First-principles data

In the lab, CsGeI3 (R3m) shows a volume of 42.79 Å³/atom (293 K, diffraction). Calculations on rhombohedral CsGeI3 with LDA (remark: doubtful) yield a volume of 38.0 Å³/atom.
With GGA-PBE, we obtain for VTi3O8 (Cm, No. 8) ((001)-plane biaxial strain: -1%) a volume of 12.0 Å³/atom.
With rev-vdW-DF2, we obtain for GeBi3InTe7 (P3m1, No. 156) a volume of 32.7 Å³/atom.
With PBE+D3(BJ), we obtain for GaIn3Se4 (P3m1, No. 156) (uniaxial [0001] strain of +0.5%) a volume of 28.3 Å³/atom.
Calculations on Nb3TaO8 (C2/m, No. 12) (uniaxial [100] strain of -2%) with GGA-PBE yield a volume of 11.9 Å³/atom.
When unstrained HgSe (F-43m) is measured, the volume is 28.07 Å³/atom (diffraction). With r²SCAN+D3(BJ), we obtain for cinnabar-type HgSe ((10-10)-plane biaxial strain: +4.5%) a volume of 27.7 Å³/atom.
As measured, MoN (P63mc) at ambient pressure has a volume of 10.01 Å³/atom (diffraction). With GGA-PBE, we obtain for NiAs-type MoN (P63/mmc) (at 7.5 GPa) a volume of 9.9 Å³/atom.
With PET-OMat-S (machine-learned potential), we obtain for Co2Ni2SiGe (Pm) (+0.75% uniaxial strain along [001]) a volume of 11.3 Å³/atom.
Calculations on YSc4N5 (C2/m) (-2% biaxial strain in the (001) plane) with GGA-PBEsol yield a volume of 11.4 Å³/atom.
With GGA-PBEsol, we obtain for Hf4C3N (Pm-3m, No. 221) a volume of 12.0 Å³/atom.
With PET-OMAD-S (machine-learned potential), we obtain for In6P3As2Sb (P-4m2) a volume of 27.7 Å³/atom.
Calculations on PbSn2In3Li2 (Pmmm, No. 47) ((001)-plane biaxial strain: +0.75%) with PW91 yield a volume of 25.6 Å³/atom.